ordered Cd0.8Zn0.2S (R3m)
functional: DFT (r2SCAN)
cell volume per atom: 24 A^3/atom

CoMgO2 (P4/mmm)
functional: r2SCAN+U+rVV10
cell volume per atom: 9 A^3/atom

NbSe (P63/mmc)
functional: r2SCAN+rVV10
cell volume per atom: 18 A^3/atom

LaScTeO6 (P-31c)
functional: DFT (r2SCAN)
cell volume per atom: 14 A^3/atom

Ca4Zr3V8WO32 (Cm)
functional: DFT (r2SCAN)
cell volume per atom: 12 A^3/atom

CaGe2Ir (Immm)
functional: DFT (r2SCAN)
cell volume per atom: 19 A^3/atom

GaO4V2 (I4_1/amd)
functional: r2SCAN+U
cell volume per atom: 10 A^3/atom

AuHf8O48Ti15 (Cm)
functional: DFT (r2SCAN)
cell volume per atom: 12 A^3/atom

Sr2MgUO6 (P21/c)
functional: DFT (r2SCAN)
cell volume per atom: 14 A^3/atom

CuGdO3 (Pnma)
functional: hybrid DFT (HSE06)
cell volume per atom: 12 A^3/atom

Cu6MnSe8W (P-4m2)
functional: r2SCAN+rVV10
cell volume per atom: 21 A^3/atom

ScCo2Ni2InSn2 (P-4m2)
functional: DFT (r2SCAN)
cell volume per atom: 15 A^3/atom

As7C8CdTa16 (P-6m2)
functional: DFT (r2SCAN)
cell volume per atom: 14 A^3/atom

LaSSb (Pnma)
functional: DFT (r2SCAN)
cell volume per atom: 27 A^3/atom

AlMn6Si (P4/mmm)
functional: DFT (r2SCAN)
cell volume per atom: 13 A^3/atom

RbSbSe2 (P-1)
functional: r2SCAN+rVV10
cell volume per atom: 32 A^3/atom

F8HfPb2 (C2/m)
functional: r2SCAN+rVV10
cell volume per atom: 17 A^3/atom

Ba4Mo3O10 (Cmce), spin polarization neglected
functional: hybrid DFT (HSE06)
cell volume per atom: 15 A^3/atom

Ag5Ca3 (P-62m)
functional: DFT (r2SCAN)
cell volume per atom: 24 A^3/atom

C3Hf4 (C2/c)
functional: DFT (r2SCAN)
cell volume per atom: 14 A^3/atom

LiNiO4V (Imma)
functional: hybrid DFT (HSE06)
cell volume per atom: 10 A^3/atom

Ga3N3OZn (P1)
functional: DFT (r2SCAN)
cell volume per atom: 12 A^3/atom

B2BaRu2 (I4/mmm)
functional: DFT (r2SCAN)
cell volume per atom: 18 A^3/atom

Be15MgS8Te8 (C2)
functional: r2SCANh
cell volume per atom: 19 A^3/atom

Nb5S8 (P312)
functional: r2SCAN+rVV10
cell volume per atom: 18 A^3/atom

Be7BiCd24Se32 (P-43m)
functional: DFT (PBEsol)
cell volume per atom: 26 A^3/atom

CsScSe3Zn (Cmcm)
functional: r2SCAN+rVV10
cell volume per atom: 28 A^3/atom

AgGaHg2Te4 (I-42m)
functional: DFT (r2SCAN)
cell volume per atom: 33 A^3/atom

Mo3O36Sc17W (P1)
functional: DFT (r2SCAN)
cell volume per atom: 11 A^3/atom

NaSe4Tl3 (P2/c)
functional: r2SCAN+rVV10
cell volume per atom: 26 A^3/atom

Co13Fe4Sm2 (R3m)
functional: DFT (r2SCAN)
cell volume per atom: 13 A^3/atom

Cu2GeLi (Fm-3m)
functional: DFT (r2SCAN)
cell volume per atom: 12 A^3/atom
expt.: volume = 12.78 Å³/atom (diffraction)